Simulation summary

| Compound | Symmetry | System | Theory | Result | measured |
|---|---|---|---|---|---|
| TaMo3C4 | No. 221 | - | DFT-PBE | V/N 10.6 Å3/atom | - |
| B2 YZn | - | - | DFT (LDA) | DOS within ~0.2 eV of E_F 1.183 states/eV per atom; modulus of rigidity (Hill average) 35.48 GPa; isotropic Young's modulus in the Voigt–Reuss–Hill (VRH) scheme 91.72 GPa; elastic stiffness c11 103.5 GPa; elastic stiffness c12 58.79 GPa; elastic stiffness c44 48.34 GPa | C11 94 GPa, C12 46.5 GPa (single crystal, single-crystal measurement), C44 47.3 GPa (single crystal, single-crystal measurement) |
| rock-salt TiN | Fm-3m | - | DFT-PBE | V/N 9.6 Å3/atom | volume 9.51 Å³/atom (diffraction) |
| ordered Hf0.5Zr0.5N | No. 187 | -3.6% biaxial strain in (0001), no Poisson relaxation | DFT-PBEsol | lowest optical phonon frequency at Γ (imaginary shown as negative) 181.3 1/cm | - |